r²SCAN run on Mg4Ni3O8 [I4/mmm] finished: cell volume per atom = 9.5 Å3/atom
r²SCAN run on FeLi2O4Tl [I-42m] finished: calculated density = 5.83 g/cm3, formation energy with respect to competing phases = 55 meV/atom, crystal binding energy relative to isolated atoms = 4.22 eV/atom
GGA-PBE run on B4NbY [Cmmm] finished: net magnetization = 0.00 Bohr magnetons per atom
HSE run on F4Te4Zr3 [P3m1] finished: calculated band-gap energy = 1.00 eV
r²SCAN run on Al2Mn2Ru [I4/mmm] finished: calculated density = 6.28 g/cm3, formation energy with respect to competing phases = 14 meV/atom, crystal binding energy relative to isolated atoms = 4.43 eV/atom, DOS(E_F) = 0.27 per eV per atom
r²SCAN run on thortveitite-type Ge2O7Sc2 finished: calculated density = 4.20 g/cm3, formation energy with respect to competing phases = 10 meV/atom, crystal binding energy relative to isolated atoms = 6.01 eV/atom
r²SCAN run on CsNaAs2O6 [P1] finished: calculated band-gap energy = 4.09 eV
a Pourbaix diagram (r2SCAN+U, with tabulated energies of ions and oxides) run on Ba5Co5O14 [C2], pH: 14 finished: Gibbs free energy relative to the stable Pourbaix phases at 1.23 V and pH 14 = 0.18 eV/atom, atomic fraction lost to dissolution or gas evolution at pH 14 and 1.23 V (excluding O and H) = 50 %, volume of O-bearing solid corrosion products normalized to the volume of material consumed (pH 14, 1.23 V) = 0.5